MACE-MPA-0 (machine-learned potential) gives orthorhombic NiGe [Pnma, #62] a formation energy of -0.31 eV per atom. PBEsol+D3 predicts that ZnHgSTe [P3m1] (remark: doubtful: it includes the strain energy of another functional's geometry) has a formation energy of -0.35 eV per atom. PBEsol predicts that SnGe3Te4 [Cm] has a lattice constant a of 7.462 Å, a lattice constant b of 4.227 Å, a lattice constant c of 14.15 Å, a density of 6.415 g/cm³, a mean distance to the nearest neighbour of 2.864 Å and a β of the conventional cell of 100.8 °. PBEsol predicts that ZnGeAsP [I212121] (1 + 1 superlattice) has a mean distance from As to its 4 nearest neighbours of 2.426 Å. PBEsol gives Co3Ir [P6_3/mmc, #194] (remark: doubtful: it includes the strain energy of another functional's geometry) a formation energy of 0.03 eV per atom. PBEsol predicts that SiGeN2O [Cm, #8] (2/2 superlattice) has a mean electron effective mass of 0.53 electron masses. rev-vdW-DF2 predicts that PbSnSSe [P4/mmm, #123] has a calculated band gap of 0.00 eV. HSE06 predicts that a nanosheet of ScSbTe3 (parallel-stacked bilayer, Te on top of Sb) (remark: doubtful: the step to a band edge, which was taken from another method's bands, may not hold here) has an electron affinity of 3.33 eV. LDA gives a nanosheet of VS2 (parallel-stacked bilayer, S on top of V) a net magnetic moment of 0.00 μB per atom. LDA gives a nanosheet of SnBiSbTe4 (two monolayers stacked with a 180° twist, tellurium above bismuth) a calculated smallest direct gap of 0.465 eV. HSE06@PBE gives PbGeZn2O4 [P4mm, #99] (2/2 superlattice) a calculated band gap of 2.44 eV. PET-OMat-S (machine-learned potential) gives Nb4AlGaC2 [P-3m1, #164] (2/2 superlattice) a shear modulus (Hill average) of 97.34 GPa and a Young's modulus (Hill average) of 244.5 GPa. PBEsol gives Pb2HfTiN4 [Cm, #8] (1/1 superlattice) a volume of 16.6 Å³ per atom. LDA gives a nanosheet of PbI2 (2L, θ = 180°, I atop I) a binding energy of the two layers of 0.062 J/m². PBE predicts that BaNiPdAs2 [P2/m, #10] (2/2 superlattice) has a formation energy of -0.70 eV per atom. PBE gives EuCd2As2 [P-3m1, #164] a volume of 25.5 Å³ per atom. PBEsol gives MgCdS2 [I-42d] a formation energy of -1.02 eV per atom. PBEsol predicts that HfTiH4 [P4/mmm] (1 + 1 superlattice) has a density of states within about 0.4 eV of the Fermi level of 0.316 states/eV per atom. PBEsol+D3(BJ) gives GeSSe [P3m1] a shear modulus (Hill average) of 24.38 GPa, a Young's modulus (Hill average) of 62.81 GPa, an elastic constant C11 of 135.2 GPa, an elastic constant C12 of 48.74 GPa, an elastic constant C13 of 30.39 GPa and an elastic constant C33 of 41.61 GPa. PBE gives HfZrC2 [P-6m2, #187] a density of states within about 0.4 eV of the Fermi level of 0.173 states/eV per atom. rigid-ion Morse (force field) gives anatase-type SnO2 a volume of 13.2 Å³ per atom. In the lab, SnO2 (P42/mnm) shows a volume of 11.97 Å³/atom (diffraction). r2SCAN+rVV10 predicts that HfTiNb2C2N2 [P3m1] (1 + 1 superlattice) has a formation energy of -1.26 eV per atom. SevenNet-l3i5 (machine-learned potential) gives LaScTaNbO8 [I-4, #82] (1/1 superlattice) an elastic constant C11 of 157.7 GPa, an elastic constant C12 of 164.2 GPa, an elastic constant C13 of 83.88 GPa, an elastic constant C33 of 174.3 GPa, an elastic constant C44 of 14.35 GPa and a highest zone-centre vibration of the computed cell of 780.3 cm⁻¹. LDA predicts that SbAsFeGaO6 [R3, #146] (1/1 superlattice) (remark: not the ground state) has a calculated band gap of 0.50 eV. LDA gives a nanosheet of SnSeTe (two monolayers stacked with a 180° twist, tellurium above tin) (remark: doubtful) a work function of 5.59 eV. r2SCAN gives Al3SbAs2 [P3m1, #156] a hole mass (harmonic mean over directions) of 0.250 m_e. GFN1-xTB (tight binding) predicts that CuAu-ordered Ga2PAs [P-4m2, #115] has a volume of 23.2 Å³ per atom. PBE predicts that MoWSi2C4 [P3m1, #156] (2/2 superlattice) has a density of states within about 0.4 eV of the Fermi level of 0.421 states/eV per atom. PET-OMat-S+D3(BJ) (machine-learned potential) gives a nanosheet of InGaS2 (parallel-stacked bilayer, S on top of Ga) a binding energy of the two layers of 0.284 J/m². PBE gives CsRbCa2Y2Te6 [C2/m, #12] (2/2 superlattice) a volume of 41.3 Å³ per atom. LDA predicts that a sheet of GeC has an electron affinity of 2.82 eV. SevenNet-0 (machine-learned potential) gives BaPbHf2O6 [P4/mmm] a volume of 14.6 Å³ per atom.